PET-OMAD-S (machine-learned potential) gives SrAuSi3 (I4mm, No. 107) a V/N of 19.0 Å^3/atom.
HSE06+D3(BJ) predicts that LaBr2I (R-3m) has a V/N of 31.9 Å^3/atom.
HSE12 predicts that V6IrAl (Pm-3, No. 200) has a V/N of 13.2 Å^3/atom.
GGA-PBEsol predicts that Fr3LuF6 (I4/m, No. 87) has a V/N of 23.8 Å^3/atom.
revTPSS gives ZrTiMo2Si2 (P4mm, No. 99) a V/N of 16.1 Å^3/atom.
GGA-PBEsol predicts that Ga2Al2PSb3 (Amm2) has a V/N of 26.6 Å^3/atom.
GGA-PBEsol predicts that Ag3Pt5 (Amm2, No. 38) has a V/N of 15.6 Å^3/atom.
HSE predicts that Sr2AuN (R3m, No. 160) has a V/N of 24.6 Å^3/atom. Experimentally, Sr2AuN (Cmcm) has a volume of 23.61 Å³/atom (diffraction).